Computed values

According to r2SCAN+rVV10 with HSE06 band edges, substitutional silicon on the gallium site in AgZnGaTe$_{3}$ (Cm, monoclinic) has a donor level (+1/0) above E$_{v}$ of 0.84 eV and a donor level (+1/0) below E$_{c}$ of 0.13 eV.

According to r2SCAN meta-GGA, the (110) facet of BiMnSnO$_{6}$ (P4$_{2}$nm, tetragonal) (top layer O, then O, O and Bi$_{2}$Mn$_{2}$Sn$_{2}$O$_{6}$, from the bulk band edges) has an electron affinity of 6.1 eV.

According to r2SCAN with HSE06 band edges, interstitial hafnium in Er$_{2}$HfS$_{5}$ (Pnma, orthorhombic) (remark: further charges may be stable; 4f levels left out) has a transition level (+4/+3) above E$_{v}$ of 0.94 eV, a transition level (+4/+3) below E$_{c}$ of 1.13 eV, a triple donor level (+3/+2) above E$_{v}$ of 1.17 eV, a triple donor level (+3/+2) below E$_{c}$ of 0.90 eV, a double donor level (+2/+1) above E$_{v}$ of 1.60 eV and a double donor level (+2/+1) below E$_{c}$ of 0.48 eV.

According to r2SCAN+rVV10 with HSE06 band edges, a phosphorus vacancy in Ge$_{2}$P$_{2}$S$_{6}$ (Pc, monoclinic) (at (0.83, 0.14, 0.23) on Wyckoff site 2a, growth optimized to form this defect) (remark: further charges may be stable) has a charge-state +3 formation energy (E$_{F}$ at the VB maximum) of 0.43 eV, a charge-state +2 formation energy (E$_{F}$ at the VB maximum) of 1.24 eV, a charge-state +1 formation energy (E$_{F}$ at the VB maximum) of 1.00 eV, a charge-state 0 formation energy (E$_{F}$ at the VB maximum) of 2.39 eV, a charge-state -1 formation energy (E$_{F}$ at the VB maximum) of 3.09 eV and a charge-state -2 formation energy (E$_{F}$ at the VB maximum) of 5.37 eV.

According to HSE06 hybrid DFT, La on Sr's site in SrIn2Se4 (Fddd) (site 8a at 0.12 0.12 0.12) (remark: further charges may be stable) has a donor level (+1/0) above E$_{v}$ of 2.52 eV and a donor level (+1/0) below E$_{c}$ of 0.03 eV.

At the r2SCAN meta-GGA level, the (100) surface of YScAu6 (Pmm2) (ending in YAu3 over ScAu3) shows a work function of 4.0 eV.

At the HSE06 hybrid DFT level, the (10-11) facet of Ca$_{2}$MgO$_{3}$ (P-3m1, trigonal) (top layer a half layer of Ca, then O and Mg, from the bulk band edges) shows an ionization potential (IP) of 4.4 eV.

At the HSE06 hybrid DFT level, a magnesium vacancy in antifluorite Mg$_{2}$Sn (Fm-3m, cubic) shows an acceptor level (0/-1) above E$_{v}$ of 0.01 eV, an acceptor level (0/-1) below E$_{c}$ of 0.18 eV, a double acceptor level (-1/-2) above E$_{v}$ of 0.06 eV and a double acceptor level (-1/-2) below E$_{c}$ of 0.14 eV.

Experimentally, NiAl (Pm-3m) has a work function of 4.8 eV (single crystal, (110) face). At the r2SCAN meta-GGA level, the (111) facet of beta-NiAl (top layer a half layer of Ni, then Al) shows a work function of 4.5 eV.

At the r2SCAN with HSE06 band edges level, interstitial oxygen in Zr$_{3}$GeO$_{8}$ (I-42m, tetragonal) (growth conditions most conducive to defect formation) shows a formation energy for E$_{F}$ in the middle of the band gap of 2.23 eV.

At the r2SCAN meta-GGA level, the (111) facet of ordered CoGa$_{0.5}$Al$_{0.5}$ (P4/mmm, tetragonal) (top layer Co$_{2}$GaAl, then Co$_{2}$GaAl) shows a surface energy σ of 1.9 J m⁻².

According to r2SCAN meta-GGA, the (001) facet of Pr$_{3}$SbO$_{7}$ (Cmcm, orthorhombic) (top layer 2 O, then PrSb, from the bulk band edges) (remark: 4f levels left out) has an electron affinity of 2.3 eV.

According to r2SCAN+rVV10, C$_{4}$H$_{7}$LiO$_{2}$ (P2$_{1}$/c, monoclinic) has a calculated 1L band gap of 5.69 eV.

At the DD-RSH-CAM level, substitutional manganese on the bismuth site in BiTeI (P2$_{1}$/m, monoclinic) shows an acceptor level (0/-1) above E$_{v}$ of 0.18 eV and an acceptor level (0/-1) below E$_{c}$ of 1.63 eV.

At the r2SCAN with HSE06 band edges level, substitutional lithium on the zinc site in LiNbO3-type ZnSnO$_{3}$ (R3c, rhombohedral) (growth conditions most conducive to defect formation) shows a formation energy for E$_{F}$ in the middle of the band gap of 1.14 eV.

According to r2SCAN+rVV10, the (10-10) facet of SrZn$_{2}$Sb$_{2}$ (P-3m1, trigonal) (top layer a half layer of Sr, then ZnSb) has a surface energy σ of 0.7 J m⁻².